First-principles data

crystal & space group & system & theory & bulk modulus B$_0$ [GPa] & lab value \\
\hline
LuCu3CrTc3O12 & R-3 & - & r²SCAN+U & 230 & - \\
Ni$_3$Pd$_5$Ag & I4mm & - & r2SCAN & 171 & - \\
MnFeV$_2$O$_6$ & P1 & - & r²SCAN+U & 166 & - \\
Ti$_3$Tc$_2$O$_{10}$ & I4$_1$md & - & r²SCAN+U & 241 & - \\
Si$_3$B$_{10}$C & Cm & - & r2SCAN & 184 & - \\
Zn$_3$AuInO$_5$ & P3m1 & - & r2SCAN & 147 & - \\
Ca$_2$FeRhO$_6$ & P2$_1$/c & - & r²SCAN+U & 170 & - \\
Mn4Co8Ge3P & Pm-3m & - & r2SCAN & 182 & - \\
Cr$_2$V$_3$S$_4$ & Cm & - & r2SCAN & 59 & - \\
chalcopyrite CuAlSe2 & I-42d & - & r²SCAN+rVV10 & 75 & bulk modulus 84 GPa (chalcopyrite) \\
LiNbCo$_2$B$_8$ & Amm2 & - & r2SCAN & 241 & - \\
AcAs & Fm$\bar{3}$m & - & r²SCAN+rVV10 & 66 & - \\
Ti$_2$MnZnAl$_4$ & P4/mmm & - & PBEsol & 115 & - \\
Fe$_2$PdSi$_2$ & I4/mmm & without spin polarization & r2SCAN & 182 & - \\
Y$_2$MgSnO$_6$ & P2$_1$/c & - & r2SCAN & 163 & - \\
Mg$_2$ZnO$_3$ & Immm & - & r2SCAN & 175 & - \\
Fe$_2$Ru$_4$AlGe & R$\bar{3}$m & - & r2SCAN & 241 & - \\
Ni$_2$P$_2$O$_7$ & Cc & - & r²SCAN+U & 126 & - \\
Sc4PtSi4 & C2/m & - & r2SCAN & 119 & - \\
CuFeO2 & I-42d & - & r²SCAN+U & 132 & CuFeO2 (R-3m): bulk modulus 148 GPa (powder, high-pressure X-ray diffraction) \\
SrAuSb & P63/mmc & - & r²SCAN+rVV10 & 57 & - \\
CdF$_2$ & P4$_2$/mnm & - & r2SCAN & 68 & CdF2 (fluorite, Fm-3m): bulk modulus 105.4 GPa (295 K, adiabatic, ultrasonic pulse) \\
TlAgZn$_2$O$_4$ & R$\bar{3}$m & - & r2SCAN & 128 & - \\
Fe2O3·2H2O & C2 & - & r²SCAN+U+rVV10 & 65 & - \\